Calculated properties

Q: What does PET-OMAD-S (machine-learned potential) give for ScVNO in R3m (remark: without LO-TO splitting)?
A: The ω<sub>max</sub>(Γ) is 649 cm-1.

Q: What does PBE0@PBE give for the (100) surface of ZnO in P42/mnm (11.1 Å film)?
A: The calculated E<sub>g</sub>^dir is 3.546 eV.
As measured, bulk ZnO (hexagonal, P63mc) has a band gap of 3.3 eV.

Task: estimate the DFT (PBEsol) result for a (100) film of MoWSi<sub>4</sub> (~8 Å thick ({001} of the parent tetragonal lattice), outermost Si replaced by As).
Answer: average nearest-neighbor distance ⟨d<sub>NN</sub>⟩ 2.613 Å, out-of-plane distance between the outermost atoms 6.770 Å and d<sub>NN</sub> between a substituted site and the rest of the film 2.673 Å

Task: estimate the DFT (r2SCAN) result for Cd<sub>3</sub>SSe<sub>2</sub> in I-4m2.
Answer: cell volume per atom 27.7 A^3/atom

Q: What does DFT (r2SCAN) give for mercuric telluride in F-43m?
A: The cell volume per atom is 35.6 A^3/atom.
In experiments on it, the volume is 34.01 Å³/atom (diffraction).

Task: estimate the AM05 result for a neutral Ge-site vacancy (V<sub>Ge</sub>) (site 4 of 6) in Ge<sub>3</sub>C in P3m1 (periodic cell with 32 atoms) (remark: doubtful).
Answer: density of electronic states g(E) within roughly 0.4 eV on either side of the Fermi level 0.188 states/eV per atom

Q: What does DFT (PBE) give for NiFe<sub>5</sub> in Cmmm?
A: The frequency of the lowest Γ-point optical mode (negative values denote imaginary frequencies) is 146.8 cm-1.

Task: estimate the DFT (PBE) result for a neutral vacancy (V<sub>Al</sub>) (site 2 of 2) in dhcp aluminum (periodic cell with 48 atoms) (remark: doubtful).
Answer: density of electronic states g(E) within roughly 0.4 eV on either side of the Fermi level 0.434 states/eV per atom

Task: estimate the DFT (PBE) result for a neutral Ca-site vacancy (V<sub>Ca</sub>) in dicalcium germanide in I4/mmm (+1.5% biaxial strain in the (001) plane, 24-atom supercell).
Answer: average displacement of first-nearest-neighbor atoms away from the defect site 0.114 Å and maximum displacement of a host atom from its unrelaxed position 0.202 Å

Q: What does DFT (PBE) give for the (110) surface plane of L10 FeNi in P4/mmm (5.3 Å thin film)?
A: The net spin moment is 1.75 μB per atom.

Q: What does HSE06@PBE give for the (100) surface plane of tetragonal zirconium dioxide (3.6 Å thin film)?
A: The calculated band gap is 5.39 eV.
Experiment gives bulk ZrO2 (tetragonal, P42/nmc) a band gap of 5.8 eV.

Q: What does HSE03 give for In3AsSb2 in Imm2 (remark: doubtful: the step to a band edge, which was taken from another method's bands, may not hold here)?
A: The calculated band gap is 0.00 eV.

Q: What does rev-vdW-DF2 give for the (100) surface plane of Hf<sub>2</sub>CSi in Imm2 (9.3 Å thin film) (remark: doubtful: it includes the strain energy of another functional's geometry)?
A: The surface formation energy is 2.00 J/m^2.

Q: What does DFT (r2SCAN) give for Cd<sub>3</sub>Se<sub>2</sub>Te in Cmc2<sub>1</sub>?
A: The unit-cell parameter a is 13.31 Å, the b-axis lattice constant is 7.675 Å and the lattice parameter c is 7.248 Å.

Task: estimate the DFT (PBE) result for V substituting for Zr (4-fold site) in Zr3GeO8 in I-42m (8.33% V).
Answer: unit-cell parameter a 5.024 Å, lattice parameter c 10.60 Å, average bond length at the dopant site (4 nearest neighbors) 1.867 Å and volumetric strain based on volume per atom -0.841 %

Q: What does DFT (LDA) give for a sheet of MoWS<sub>2</sub>Se<sub>2</sub> in Cm (2L) (remark: doubtful)?
A: The m<sub>e</sub>* is 0.46 m0.

Q: What does PET-OMAD-S (machine-learned potential) give for TaNbP2 in Pc?
A: The Hill shear modulus is 101.1 GPa, the isotropic Young's modulus in the Voigt–Reuss–Hill (VRH) scheme is 257.5 GPa, the ν (Hill average) is 0.273, the v<sub>L</sub> (polycrystal) is 6.005 km/s, the shear sound speed (polycrystalline) is 3.354 km/s and the θ<sub>D</sub> from the mean sound velocity is 445.8 K.

Task: estimate the DFT (PBEsol) result for Fe at the Al position (Fe<sub>Al</sub>) in AlIn<sub>2</sub>PAs<sub>2</sub> in Cm (Fe doping level: 25%) (remark: doubtful: the moment doesn't fit the electron count, so bands are partly filled on this k-mesh).
Answer: total magnetization of the cell 4.471 μ_B and largest atomic spin magnetic moment 3.107 μ_B

Q: What does rev-vdW-DF2 give for a sheet of chromium sulfur bromide in Pmmn (2L)?
A: The largest atomic spin magnetic moment is 2.888 μ_B.

Q: What does LDA (VWN) give for a sheet of PtSnS<sub>2</sub>Se<sub>2</sub> in P2/m (2L)?
A: The calculated E<sub>g</sub>^dir is 1.044 eV.

Task: estimate the DFT (PBE) result for Cl at the Te position (Cl<sub>Te</sub>) in rock-salt lead(II) telluride in Fm-3m (1-in-16 replacement).
Answer: calculated largest spacing between adjacent energy levels near the Fermi level 0.241 eV and calculated gap between the highest occupied and lowest unoccupied levels 0.000 eV
In experiments on undoped PbTe (Fm-3m), the band gap is 0.3 eV (approximate).

Task: estimate the r2SCAN+rVV10 result for Ga<sub>3</sub>AlIr<sub>4</sub> in Im-3m.
Answer: cell volume per atom 13.7 A^3/atom

Task: estimate the SevenNet-l3i5+D3(BJ) (machine-learned potential) result for O at the N position (O<sub>N</sub>) (site 4 of 4) in alpha-silicon nitride in P31c (1-in-16 replacement).
Answer: substitutional energy -0.98 eV

Q: What does BLYP give for the (110) surface plane of BiLiMg in F-43m (11.4 Å thin film)?
A: The WF is 2.70 eV.

Task: estimate the rVV10 result for a (101) film of Co<sub>2</sub>CaAs<sub>2</sub> (~11 Å thick, indexed on the ordered crystal's axes).
Answer: calculated band gap 0.00 eV

Task: estimate the HSE06@PBE result for the (10-10) surface plane of wurtzite aluminum nitride in P6<sub>3</sub>mc (5.4 Å thin film).
Answer: IP 6.61 eV
In the lab, AlN (P63mc) shows an ionisation energy of 9.5 eV (air-exposed epitaxial film, unchanged after sputter and anneal, synchrotron ARUPS).

Task: estimate the WC result for the (010) surface of SnGe2STe2 in Cm (8.4 Å film) (remark: doubtful: it includes the strain energy of another functional's geometry).
Answer: surface formation energy 0.40 J/m^2

Task: estimate the PBEsol+D3(BJ) result for a neutral Al interstitial (Al<sub>i</sub>) in AlInO<sub>3</sub> in P6<sub>3</sub>/mmc (periodic cell with 30 atoms) (remark: doubtful).
Answer: total magnetization of the cell 0.235 μ_B and largest atomic spin magnetic moment 0.040 μ_B

Q: What does PBE+D3(BJ) give for a sheet of TaInS<sub>2</sub>Se<sub>2</sub> in Pm (2L) (remark: doubtful)?
A: The electron affinity (EA) is 5.48 eV.

Q: What does PBE0@PBE give for the (001) surface plane of orthorhombic barium chloride in Pnma (18.7 Å thin film)?
A: The calculated E<sub>g</sub>^dir is 7.122 eV.

Task: estimate the DFT (PBE) result for V<sub>2</sub>TiHfO<sub>8</sub> in Pm.
Answer: cell volume per atom 17.3 A^3/atom

Task: estimate the optB88-vdW result for NiFeB<sub>2</sub> in Pmn2<sub>1</sub>.
Answer: density of electronic states g(E) within roughly 0.4 eV on either side of the Fermi level 0.472 states/eV per atom